First-principles data

According to DFT-PBEsol, Cu2CdSiS3Se (Cm) has a bulk modulus B_0 of 81 GPa.
At the hybrid DFT (HSE06) level, intermetallic PdCuSn4 (P4/mmm, no. 123) shows a bulk modulus B_0 of 77 GPa.
At the DFT-PBEsol level, CuNi2InSb (copper nickel indium antimonide) (P3m1, no. 156) shows a bulk modulus B_0 of 131 GPa.
According to PET-OMat-S (machine-learned potential), intermetallic Fe2Pd3Ni3 (Pm, no. 6) has a bulk modulus B_0 of 166 GPa.
At the PET-OMat-S (machine-learned potential) level, Li3CrH6 (lithium chromium hydride) (C2/m, no. 12) shows a bulk modulus B_0 of 43 GPa.
At the MACE-MPA-0 (machine-learned potential) level, SrCuMnGe2 (I-4m2) shows a bulk modulus B_0 of 60 GPa.
According to DFT (r2SCAN), intermetallic Au8Cd3 (C2/m, no. 12) (lattice fixed to that of Au8Ag3) has a bulk modulus B_0 of 158 GPa.
According to DFT-PBEsol, NaPbLaBr6 (sodium lead lanthanum bromide) (P3, no. 143) has a bulk modulus B_0 of 35 GPa.
At the DFT-PBEsol level, ordered ZrRhSb0.75As0.25 (P-43m, no. 215) shows a bulk modulus B_0 of 154 GPa.
According to DFT-PBEsol, Li3AuI4 (lithium gold iodide) (Amm2, no. 38) has a bulk modulus B_0 of 20 GPa.
At the r²SCAN+D3(BJ) level, Ne (Fm-3m, no. 225) (at 4 GPa) shows a bulk modulus B_0 of 26 GPa. As measured, Ne (solid, Fm-3m) at ambient pressure has a bulk modulus of 1 GPa (solid).
According to rev-vdW-DF2, InBNP (C2/m, no. 12) has a bulk modulus B_0 of 92 GPa.
At the DFT (r2SCAN) level, Sc2MnIr2NiAl2 (P-4m2, no. 115) (remark: doubtful) shows a bulk modulus B_0 of 151 GPa.
According to MACE-MPA-0+D3(BJ) (machine-learned potential), ordered Ga0.875Al0.125Te0.375Se0.625 (P3m1, no. 156) has a bulk modulus B_0 of 34 GPa.
According to DFT (r2SCAN), ordered Sn0.625Si0.375 (P-4m2, no. 115) has a bulk modulus B_0 of 57 GPa.
At the DFT-PBEsol level, intermetallic NbNi7 (P-6m2, no. 187) shows a bulk modulus B_0 of 231 GPa.
According to PET-OMat-S (machine-learned potential), intermetallic BaLi4Bi2 (R-3m, no. 166) has a bulk modulus B_0 of 25 GPa.
At the DFT-PBEsol level, GaTaO4 (gallium tantalum oxide) (Cmmm, no. 65) shows a bulk modulus B_0 of 206 GPa.
At the DFT-PBEsol level, ZnSc2GeN4 (I-42m) shows a bulk modulus B_0 of 154 GPa.
At the DFT (r2SCAN) level, ThSnTe3 (thorium tin telluride) (P2_1/m, no. 11) shows a bulk modulus B_0 of 33 GPa.
At the MACE-MPA-0 (machine-learned potential) level, TiCoCu4 (F-43m) shows a bulk modulus B_0 of 149 GPa.
At the EAM (force field) level, AgCu2Al (Pm) shows a bulk modulus B_0 of 118 GPa.
At the CHGNet 0.3.0 (machine-learned potential) level, rock salt LaN shows a bulk modulus B_0 of 146 GPa. Experiment gives it a bulk modulus of 135.5 GPa (powder, high-pressure XRD).
According to SevenNet-0 (machine-learned potential), MgZrCoIn (F-43m) (on the lattice of MgZrIrIn) has a bulk modulus B_0 of 90 GPa.
According to DFT (r2SCAN), intermetallic LiMgPtBi (F-43m, no. 216) (lattice fixed to that of LiMgPtSb) has a bulk modulus B_0 of 116 GPa.
At the DFT-PBEsol level, ZnMg5Se4Te2 (P3m1, no. 156) shows a bulk modulus B_0 of 45 GPa.
At the MACE-MPA-0 (machine-learned potential) level, InSn2 (I4/mmm) (remark: doubtful: it relaxed to a cell whose proportions differ from the given one's by over 8%) shows a bulk modulus B_0 of 39 GPa.
According to DFT (r2SCAN), SrSc2HfO6 (strontium scandium hafnium oxide) (R-3, no. 148) has a bulk modulus B_0 of 143 GPa.
According to SevenNet-0 (machine-learned potential), ordered La2Ni3RhSi0.5Ge3.5 (I-42m, no. 121) has a bulk modulus B_0 of 117 GPa.
According to MACE-MPA-0+D3(BJ) (machine-learned potential), Al5N3As2 (C2, no. 5) has a bulk modulus B_0 of 144 GPa.
At the EAM (force field) level, intermetallic NiAu8 (I4/mmm, no. 139) shows a bulk modulus B_0 of 168 GPa.
According to DFT (r2SCAN), intermetallic Pd2NiGa (P4/mmm, no. 123) has a bulk modulus B_0 of 183 GPa.